Simulation summary

formula & space group & case & measured & method & result \\
\hline
LiSO₃F & C2/m, #12 & - & - & DD-RSH-CAM & calculated E_g (direct) 12.05 eV \\
Rb2AuH5 & I4mm & - & - & HSE & calculated E_g (direct) 2.538 eV \\
cubic ThO₂ & - & -2.25% strain along [111], no Poisson relaxation & unstrained ThO2 (Fm-3m): band gap = 5.75 eV & HSE & calculated E_g (direct) 6.271 eV \\
LiAcPH & P4/nmm & - & - & DD-r2SCANH & calculated E_g (direct) 1.543 eV \\
PbZn4Se3Te2 & R3m & - & - & HISS & calculated E_g (direct) 1.103 eV; harmonic mean of the directional hole effective masses 0.324 mₑ \\
Ru2CO & R3m & - & - & HSE & calculated E_g (direct) 1.298 eV \\
cesium selenide Cs₂Se & Fm3̄m, #225 & at the lattice parameters of Cs₂S & - & GGA-PBEsol & calculated E_g (direct) 2.557 eV \\
ordered Cs₀.₂₅Rb₀.₇₅Sr₀.₅Ca₀.₅As & Fmm2, #42 & external pressure of 1.5 GPa & - & r2SCAN0 & calculated E_g (direct) 3.037 eV \\
ZnPbSn₂P₃Sb & P1, #1 & -1% (100) biaxial strain & - & HSE & calculated E_g (direct) 1.093 eV \\
Li2LuO6I & R-3 & at 8 GPa & - & HSEsol & calculated E_g (direct) 5.378 eV \\
zincblende HgSe & - & -1% (110) biaxial strain & unstrained HgSe (F-43m): band gap = 0.0 eV (zero-gap material) & TPSSh & calculated E_g (direct) 0.212 eV; mean in-plane stress σ_∥ (positive = tensile) -0.724 GPa \\
magnesium tantalum oxide MgTa₂O₆ & P4₂/mnm, #136 & +1.5% (001) biaxial strain & MgTa2O6 (P42/mnm): optical gap = 4.28 eV (at an unstated temperature, from the absorption edge in transmission, on a single crystal) & TASK & calculated E_g (direct) 3.928 eV \\
zinc tin oxide ZnSn₃O₄ & Pmm2, #25 & - & - & HSE & calculated E_g (direct) 2.338 eV; harmonic mean of the directional hole effective masses 0.510 mₑ \\
AgTlSnCl₅F & P1, #1 & - & - & HSE & calculated E_g (direct) 3.797 eV \\
barium indium aluminum oxide Ba₂InAlO₅ & Imma, #74 & - & - & SCAN0 & calculated E_g (direct) 4.306 eV \\
magnesium beryllium zinc selenide MgBeZnSe₃ & P3m1, #156 & under +2.4% shear between [11̄00] and [0001] & - & HISS & calculated E_g (direct) 3.656 eV \\